Calculated properties

Q: What does PBE give for orthorhombic Pt₃Cu intermetallic (Pmmm, no. 47) (under 10 GPa pressure)?
A: The volume is 14.3 Å³/atom.

Task: estimate the PBE result for tetragonal barium calcium zirconium oxide (BaCaZr₂O₆) (P4/mmm, no. 123).
Answer: volume 14.7 Å³/atom

Task: estimate the PBEsol result for cubic rubidium zirconium selenide (Rb₄ZrSe₄) (P4̄3m, no. 215).
Answer: lowest optical phonon at the zone centre (negative if imaginary) 27.07 cm⁻¹

Task: estimate the LDA result for rhombohedral AgTaO₃ (silver tantalate) (R3̄c, no. 167) (uniaxial strain ∥ [0001]: -0.75%).
Answer: hole mass (harmonic mean over directions) 1.827 m_e, energy relative to the unstrained cell 0.362 meV/atom and uniaxial stress, positive in tension -1.303 GPa

Task: estimate the PBE result for rhombohedral tantalum vanadium molybdenum oxide (TaV₂MoO₆) (R3, no. 146).
Answer: magnetic moment 0.31 μB/atom

Q: What does PBEsol give for NiCu2 (I4/mmm)?
A: The resistivity times mean free path, ρλ (along c) is 8.483 10⁻¹⁶ Ω m².

Task: estimate the GFN1-xTB (tight binding) result for NiAs-type aluminum monophosphide (P6₃/mmc, no. 194) (+0.5% (0001) biaxial strain).
Answer: energy relative to the unstrained cell 0.332 meV/atom and mean in-plane stress, positive in tension 0.636 GPa

Q: What does PBEsol give for wurtzite copper monochloride (-3% (0001) biaxial strain)?
A: The calculated smallest direct gap is 0.698 eV.
Experiment gives unstrained CuCl (F-43m) a band gap of 3.35 eV (bulk).

Q: What does PBEsol give for La4Y2O9 (R3) (-0.5% biaxial strain in the (0001) plane)?
A: The electron effective mass is 1.13 m_e.

Q: What does PBE give for cubic BaTiO3 (Pm-3m) (at 4.5 GPa)?
A: The electron effective mass is 0.59 m_e.
In the lab, BaTiO3 (P4mm) shows an electron mass of 6.5 m_e (n-type).

Task: estimate the r2SCAN result for trigonal manganese oxide (Mn₆O) (P3̄1m, no. 162) (uniaxial strain ∥ [0001]: +0.5%).
Answer: density of states within about 0.2 eV of the Fermi level 1.035 states/eV per atom, energy relative to the unstrained cell 0.259 meV/atom and uniaxial stress, positive in tension 1.623 GPa

Q: What does PBE give for fluorite-type strontium dichloride?
A: The volume is 29.1 Å³/atom.
Experimentally, it has a volume of 28.23 Å³/atom (diffraction).

Q: What does rev-vdW-DF2 give for trigonal YGe₂SbTe₅ (P3m1, no. 156) (under 2 GPa pressure)?
A: The hole mass (harmonic mean over directions) is 0.108 m_e.

Q: What does r2SCAN+rVV10 give for tetragonal W₄PCl (P4mm, no. 99)?
A: The density of states within about 0.2 eV of the Fermi level is 0.660 states/eV per atom.

Q: What does HSE06@PBE give for tetragonal Ga₂S₂Te (I4₁md, no. 109) (under 1 GPa pressure)?
A: The calculated smallest direct gap is 2.948 eV.

Q: What does LDA give for cubic MnPtGa₂ intermetallic (Fm3̄m, no. 225) (constrained to the MnCoGa₂ lattice)?
A: The mean distance to the nearest neighbour is 2.461 Å and the mean distance from the Pt site to its 8 nearest neighbours is 2.461 Å.

Q: What does r2SCAN give for monoclinic Zn₂As₂O₇ (zinc pyroarsenate) (C2/m, no. 12)?
A: The hole mass (harmonic mean over directions) is 1.858 m_e.

Task: estimate the PBEsol result for CdZn3S4 (P3m1) (remark: without LO-TO splitting).
Answer: highest zone-center phonon 343 cm-1

Task: estimate the HSE06@PBE result for rhombohedral indium gallium selenide (InGaSe₂) (R3m, no. 160).
Answer: calculated band gap 0.78 eV

Q: What does PBE give for rhombohedral MnFe₂Co intermetallic (R3̄m, no. 166) (uniaxial strain ∥ [112̄0]: -1%) (remark: doubtful)?
A: The volume is 10.9 Å³/atom.

Q: What does PBE+D3(BJ) give for trigonal Re₂S₂SeTe (P3m1, no. 156)?
A: The volume is 18.8 Å³/atom.

Q: What does PBEsol give for PbSnO3 (Amm2) (+0.75% biaxial strain in the (010) plane)?
A: The energy relative to the unstrained cell is 0.967 meV/atom and the mean in-plane stress, positive in tension is 1.781 GPa.

Q: What does r2SCAN give for monoclinic tin tungsten oxide (SnWO₅) (Cm, no. 8) (+1.5% (001) biaxial strain)?
A: The volume is 13.0 Å³/atom.

Q: What does PET-OMAD-S (machine-learned potential) give for monoclinic cadmium mercury telluride (Cd₃HgTe₄) (Cm, no. 8) (-1% (010) biaxial strain)?
A: The energy relative to the unstrained cell is 1.186 meV/atom and the mean in-plane stress, positive in tension is -0.552 GPa.